Calculated properties

cubic Ga2ScLa (Fm-3m, no. 225) / PBEsol / density of states N(E) averaged over approximately EF ± 0.2 eV: 0.520 states/eV per atom / ⟨vF⟩: 4.369 10⁵ m/s / Voigt–Reuss–Hill shear modulus: 39.81 GPa / E_Hill: 100.3 GPa / elastic tensor component C11: 95.95 GPa / elastic tensor component C12: 56.51 GPa
tetragonal SnGa2ZnN4 (I-42m, no. 121) / PBEsol / ΔEf: -0.30 eV per atom
rhombohedral InAlRaBr6 (R3, no. 146) / rVV10 / electron effective mass: 0.98 mₑ
Y4As3S (Cmmm) / r²SCAN / mass density: 5.336 g cm⁻³ / mean nearest-neighbor separation: 2.873 Å / unit cell dimension a: 8.137 Å / cell parameter along the b axis: 11.50 Å / unit-cell parameter c: 4.073 Å / mean bond length at the Y site for 6-fold coordination: 2.878 Å
AgTlTe (P4/nmm) / r²SCAN / ΔEf: -0.25 eV per atom [experiment: AgTlTe (Pnma): formation enthalpy = -63.59 kJ/mol (298 K, EMF)]
orthorhombic GaIn4P4As (Imm2, no. 44) / HSE06 / calculated energy band gap: 1.23 eV
orthorhombic tridymite (silicon(IV) oxide) (C222_1, no. 20), biaxially strained by +0.5% in the (001) plane / HSE06 / unit cell dimension a: 5.055 Å / cell parameter along the b axis: 8.902 Å / unit-cell parameter c: 8.351 Å / mass density: 2.124 g cm⁻³ / mean nearest-neighbor separation: 1.606 Å / shortest O nearest-neighbour distance: 1.602 Å [experiment: SiO2 (C2221): a = 5.034, b = 8.755, c = 8.212 Å (diffraction, on the paper's own axes); unstrained SiO2 (α-tridymite, C2221): density = 2.26 g/cm³ (natural mineral)]
SO2 (P212121), +3% shear strain between [001] and [010] / PET-MAD-S 1.6+D3(BJ) (machine-learned potential) / lowest optical phonon frequency at Γ (imaginary shown as negative): 54.31 cm⁻¹
orthorhombic Ge7C (Amm2, no. 38) / HSE06 / bulk modulus K: 83 GPa
trigonal bismuth oxysulphide (P-3m1, no. 164) / TM / volume per atom: 18.4 Å³ per atom
tetragonal Fe2YP2 (I4/mmm, no. 139) / HSE12s (remark: without LO-TO splitting) / highest Γ-point phonon frequency: 426 cm⁻¹
trigonal W2Si3C5 (P3m1, no. 156) / MACE-MPA-0 (machine-learned potential) / volume per atom: 11.4 Å³ per atom
orthorhombic AlNi2La2 (Immm, no. 71) / PBEsol / lowest optical phonon frequency at Γ (imaginary shown as negative): 84.13 cm⁻¹
monoclinic FeMn2CrZr2 (C2/m, no. 12) / PBEsol (remark: doubtful) / density of states N(E) averaged over approximately EF ± 0.4 eV: 1.012 states/eV per atom / spin polarization around the Fermi energy: 3.63 % / Voigt–Reuss–Hill shear modulus: 64.96 GPa / E_Hill: 173.8 GPa / highest Γ-point phonon frequency of the simulation cell: 334.2 cm⁻¹ / maximum site-projected spin moment: 1.247 μB
Mg2AlSn (I4/mmm) / PET-MAD-S 1.6 (machine-learned potential) / elastic tensor component C44: 19.15 GPa / Poisson's ratio (Voigt–Reuss–Hill average): 0.295 / aggregate compressional wave velocity VP: 4.678 km s⁻¹ / S-wave velocity of the polycrystalline material: 2.524 km s⁻¹ / Debye characteristic temperature from elastic data: 305.4 K
triclinic PbSn3Ba2O6 (P1, no. 1) / MACE-MPA-0 (machine-learned potential) / volume per atom: 22.5 Å³ per atom
B2NP (P3m1) / LDA / bulk modulus K: 229 GPa
orthorhombic Ag2GeTe2Se (Cmc2_1, no. 36) / LDA / volume per atom: 27.9 Å³ per atom
tetragonal CuNiIr (I4mm, no. 107) / HSE06 / Debye characteristic temperature from elastic data: 356.0 K
rhombohedral SnRh2Ba (R-3m, no. 166), -0.75% [0001] uniaxial strain / HSE06 / lowest optical phonon frequency at Γ (imaginary shown as negative): 59.03 cm⁻¹
NbCu (P2/m) / LDA (VWN) / density of states N(E) averaged over approximately EF ± 0.2 eV: 0.877 states/eV per atom
rhombohedral Pd2AuLa (R3m, no. 160) / HSE06 / calculated energy band gap: 0.00 eV
monoclinic BiLaNa2Se4 (P2/m, no. 10) / r2SCAN+SOC / calculated smallest direct gap: 1.708 eV
hexagonal lead monoselenide (P6_3mc, no. 186) / r2SCAN+rVV10 (remark: without LO-TO splitting) / highest Γ-point phonon frequency: 186 cm⁻¹